Computed values

ZnPbP2 in I-42d; PBEsol; volume per atom 23.5 Å³ per atom
Mo2RhNi in Pmmm; LDA; volume per atom 13.3 Å³ per atom
pyrite-type PtP2; AM05; volume per atom 15.3 Å³ per atom [expt.: volume 15.40 Å³/atom (diffraction)]
KSnSb in P3m1; PBEsol; volume per atom 35.7 Å³ per atom [expt.: KSnSb (P63mc): volume 35.89 Å³/atom (diffraction)]
Mo2ReSSe5 in Cm, -2.4% isotropic strain within the (001) plane; rVV10; volume per atom 20.0 Å³ per atom
Sc3InYN5 in R3m; PET-OMAD-S (machine-learned potential); volume per atom 12.0 Å³ per atom
Mn3FeAl4 in P4/mmm, -1.5% biaxial strain in the (110) plane; PBEsol; volume per atom 12.0 Å³ per atom
AuCu I; AM05; volume per atom 14.2 Å³ per atom [expt.: volume 14.39 Å³/atom (diffraction)]
TiGeO4 in I-4m2, -2.4% biaxial strain in the (110) plane; r²SCAN; volume per atom 10.7 Å³ per atom
InAlBAs3 in Cm; r²SCAN; volume per atom 21.1 Å³ per atom
CdI2-type GeI2 in P-3m1; r²SCAN+rVV10; volume per atom 35.5 Å³ per atom [expt.: GeI2 (P-6m2): volume 32.94 Å³/atom (diffraction)]
Ti2MoNi in P4/mmm; WC; volume per atom 14.3 Å³ per atom
hexagonal InGaO3 in P6_3/mmc, uniaxially strained by -2.25% along [11-20]; r²SCAN; volume per atom 11.4 Å³ per atom [expt.: unstrained InGaO3 (P63/mmc): volume 11.42 Å³/atom (diffraction)]
TaRh2In in Fm-3m; HSE06; volume per atom 16.0 Å³ per atom
Co3Si in Pm-3m; AM05; volume per atom 10.1 Å³ per atom
ordered Ge0.5Si0.5O2 in Pmmm; r²SCAN; volume per atom 8.6 Å³ per atom
TaNbCu3Al3 in P4mm; HSE06; volume per atom 14.8 Å³ per atom
CaMgPd2Al2 in P-3m1; PET-OMAD-S (machine-learned potential); volume per atom 19.0 Å³ per atom
MgMnSn in P4/nmm; PBEsol; volume per atom 19.5 Å³ per atom
K2OsO2BrCl3 in Fmm2; MACE-MPA-0+D3(BJ) (machine-learned potential); volume per atom 26.0 Å³ per atom
CdMg3ZnSTe4 in Cm; r²SCAN; volume per atom 30.7 Å³ per atom
Cd3MgSTe3 in P3m1; r²SCAN; volume per atom 32.3 Å³ per atom
YSAt in P2_1/m; HSE03; volume per atom 38.8 Å³ per atom
Ba2Ni2Pt in P-3m1; HISS; volume per atom 29.9 Å³ per atom
Pt2Cu3Ag3 in Fmmm; rev-vdW-DF2; volume per atom 14.7 Å³ per atom
half-Heusler TiPtGe in F-43m, -1% uniaxial strain along [111]; r²SCAN; volume per atom 17.5 Å³ per atom
GaCl2I in P-1, at 1 GPa; HSE06+D3; volume per atom 30.7 Å³ per atom
ZrS2 in P6_3mc; vdW-DF-C09; volume per atom 21.8 Å³ per atom
TaAgAl in Imma; HSE06; volume per atom 16.3 Å³ per atom
Ba2GeTe5 in Cm; r²SCAN; volume per atom 38.9 Å³ per atom
Hg4Zn2S3Se3 in P3m1, -1.5% isotropic strain within the (0001) plane; r²SCAN; volume per atom 25.0 Å³ per atom
RuWO5 in Amm2; r²SCAN; volume per atom 12.8 Å³ per atom